We ran HSE06@PBE on RbKGeF6 (P3m1) and found that its calculated band-gap energy is 8.11 eV.
We ran PBE0@PBE on the (11-20) surface of GaAlN2 (P3m1) (9.5 Å film) and found that its calculated band-gap energy is 4.20 eV.
As measured, N4Si3 (amorphous) has a band gap of 5.0 eV (298 K). We ran r²SCAN+rVV10 on beta-N4Si3 and found that its calculated band-gap energy is 4.86 eV.
We ran DFT-LDA on a two-dimensional crystal of rhombohedral SSb2Te2 (R3m, #160) (2-layer) and found that its calculated band-gap energy is 0.29 eV.
We ran GGA-PBE on monoclinic GdIn2O6Y (Cm, #8) and found that its calculated band-gap energy is 2.47 eV.
Measurements on bulk RuSe2 (Pa-3) find a band gap of 0.9 eV. When the (001) surface of pyrite-type RuSe2 (8.9 Å thick) is calculated with HSE06@PBE, the calculated band-gap energy is 1.37 eV.
Experimentally, MoSSe (P3m1) has an optical gap of 1.68 eV (film, 1 layer, photoluminescence). When a sheet of 3R-MoSSe (R3m) (2 layers) is calculated with HSE, the calculated band-gap energy is 1.36 eV.
When a two-dimensional crystal of monoclinic MoO6W (Pm, #6) (1-layer-thick film) is calculated with HSE06@PBE, the calculated band-gap energy is 2.75 eV.